Calculated properties

When GaSi2VO8 (space group I-4m2) is calculated with PBEsol0, the calculated smallest valence-to-conduction band gap at the same k-point is 3.479 eV.
In the lab, C (Fd-3m) shows a smallest direct gap of 7.3 eV (ultraviolet reflectance with Kramers-Kronig analysis). When ST12 C is calculated with RPBE, the calculated smallest valence-to-conduction band gap at the same k-point is 5.405 eV.
We ran r²SCAN on alpha-quartz BeF2 (space group P3_121, No. 152) and found that its calculated smallest valence-to-conduction band gap at the same k-point is 9.620 eV.
When unstrained CuAlCl4 (P-42c) is measured, the optical gap is 4.3 eV (powder, diffuse reflectance edge). We ran r²SCAN on CuAlCl4 (space group P2/m) (+2.4% uniaxial strain along [100], other dimensions held) and found that its calculated smallest valence-to-conduction band gap at the same k-point is 2.337 eV.
Experiment gives ZnS (F-43m) a band gap of 3.6 eV (sphalerite). We ran GW (G0W0 from LDA) on zincblende ZnS (space group F-43m, No. 216) and found that its calculated smallest valence-to-conduction band gap at the same k-point is 3.465 eV.
When hexagonal MoSeTe (space group P-6m2, No. 187) is calculated with PBE+rVV10L, the calculated smallest valence-to-conduction band gap at the same k-point is 0.714 eV.
We ran PBEsol on rhombohedral ordered Na0.5Li0.5TaO3 (space group R3, No. 146) and found that its calculated smallest valence-to-conduction band gap at the same k-point is 3.464 eV.
When unstrained SiC (3C, F-43m) is measured, the smallest direct gap is 6.0 eV (298 K). We ran LAK on 27R-SiC (space group R3m) (+3% biaxial strain in the (0001) plane, other dimensions held) and found that its calculated smallest valence-to-conduction band gap at the same k-point is 4.001 eV.